Computed values

P$_{2}$O$_{3}$S$_{2}$ (Ccc2); r2SCAN+rVV10; V/N 19.9 Å³ per atom; vs observed: P2O3S2 (I-4c2): volume = 19.88 Å³/atom (diffraction)
BaSbTe$_{2}$ (P4/mmm); GGA-PBEsol; V/N 30.8 Å³ per atom
CuZrSi (Pnma); r²SCAN; width of the hyperbolic energy window 0.00 eV; C* value in CIELAB colour space 3; lightness L* 75; CIELAB red–green component 0.00; CIELAB b* 3; minimum plasma frequency over polarization directions 2.72 eV
Sn$_{3}$Cd$_{3}$La$_{2}$O$_{12}$ (P1); r²SCAN; separation ΔE between the top valence band and the next lower band at the hole band edge 0.42 eV; minimum interband spacing to the next-higher band over near-edge electron states 2.73 eV; minimum splitting between the top two valence bands near the VBM 0.28 eV; splitting between the spin-up and spin-down conduction band minima 0.00 eV; energy separation between the VBM and the opposite-spin valence band edge 0.00 eV
BiPdPa (F$\bar{4}$3m); r2SCAN+rVV10; net magnetic moment μ 0.00 μB/atom
Al$_{2}$MgSe$_{4}$ (R$\bar{3}$m); r²SCAN (remark: without LO-TO splitting); highest optical phonon frequency at Γ 477 cm⁻¹
KBF$_{4}$ (F$\bar{4}$3m); r2SCAN, of the electrons alone, at long wavelengths; linear birefringence 0.000; refraction index 1.292; vs observed: KBF4 (Pnma): size of the birefringence = 0.001; KBF4 (avogadrite, Pnma): refractive index = 1.3 (at 589 nm)
Au$_{3}$AsSe$_{3}$ (R3c); r2SCAN, of the electrons alone, at long wavelengths; linear birefringence 0.122; refraction index 3.321
Ti$_{3}$NH$_{4}$ (R$\bar{3}$m); r²SCAN; formation energy per atom -0.92 eV/atom
Na$_{4}$Si$_{5}$O$_{12}$ (Ima2); r²SCAN; electronic contribution to the dielectric constant 2.28
TaS$_{2}$ (P3m1); r2SCAN+rVV10; V/N 19.7 Å³ per atom; vs observed: TaS2 (Fmm2): volume = 35.06 Å³/atom (diffraction)
Na20Sr6P3 (P-3); r²SCAN; V/N 39.6 Å³ per atom
CdCuCsI$_{6}$ (P2); HSE; calculated direct gap E$_{g}$^dir 1.80 eV
Ir$_{3}$LaCaLi (R3m); linear response in PBEsol; electron-phonon coupling constant 0.75
ZnAl3Sb4 (P-43m); PBEsol, Reuss's bound at 300 K; Reuss lower bound on the bulk modulus at T = 300 K from GGA-PBEsol 51 GPa
InBO$_{2}$ (R$\bar{3}$c); r²SCAN; net magnetic moment μ 0.00 μB/atom
ZrBa$_{2}$O$_{3}$F$_{2}$ (I$\bar{4}$m2); r2SCAN+rVV10 (remark: without LO-TO splitting); highest optical phonon frequency at Γ 550 cm⁻¹
Cs2PdAuCl5 (P4/mmm); r²SCAN; average electron effective mass 0.32 m0
Al$_{4}$CaSrAs$_{4}$ (P$\bar{3}$m1); r2SCAN+rVV10; V/N 23.8 Å³ per atom
BiAgS$_{2}$ (R$\bar{3}$m); r2SCAN+D4; minimum splitting between the top two valence bands near the VBM 0.61 eV; smallest principal effective mass of holes 0.31 m0; m$_{h}$* along the heaviest direction 0.36 m0; separation ΔE between the top valence band and the next lower band at the hole band edge 0.70 eV; heaviest directional mass among electrons and holes 2.52 m0
CdMg$_{2}$As$_{2}$ (P3m1); r2SCAN+rVV10; average electron effective mass 0.22 m0
Li2Cu2S2Cl (P63mc); a learned potential, on a structure that the potential relaxed and DFT didn't; volume of the MLFF-optimized structure without DFT optimization 17.07 Å³ per atom; energy of formation ΔE$_{f}$ from a machine-learned interatomic potential at the geometry optimized with that potential rather than DFT -0.975 eV/atom; MLIP energy above competing phases (MLIP-relaxed structure, no DFT relaxation) 93 meV per atom
Ti$_{2}$CF$_{2}$ MXene; GGA-PBEsol; V/N 12.0 Å³ per atom
Al$_{3}$Na$_{4}$BS$_{8}$ (C2); r2SCAN+rVV10; V/N 20.5 Å³ per atom
NaLiCrO4 (Imma); r²SCAN; D$_{calc}$ 3.13 g cm⁻³; energy relative to competing phases 51 meV per atom; cohesive energy (E$_{coh}$) 4.55 eV/atom
Ba$_{2}$CN$_{2}$F$_{2}$ (Fmm2); HSE; calculated bandgap 3.83 eV
La2SnS5 (Pbam); r2SCAN+rVV10; m$_{h}$* along the heaviest direction 1.85 m0; separation ΔE between the top valence band and the next lower band at the hole band edge 0.29 eV; minimum interband spacing to the next-higher band over near-edge electron states 0.82 eV; minimum splitting between the top two valence bands near the VBM 0.10 eV
β-Ga2Se3 (Cc); the Wannier-Mott model (on r2SCAN's masses and permittivity); Wannier-Mott exciton radius 25.8 angstrom; exciton binding energy in the hydrogenic Wannier model 0.042 eV
WTlKO$_{4}$ (P$\bar{1}$); r²SCAN; formation energy per atom -2.07 eV/atom
NH$_{4}$In$_{2}$I$_{3}$ (P$\bar{4}$2m); rev-vdW-DF2; calculated bandgap 1.62 eV
PbGa2Sb2O7 (R32); r²SCAN; net magnetic moment μ 0.00 μB/atom
LaCaNaF$_{6}$ (P3); r²SCAN; net magnetic moment μ 0.00 μB/atom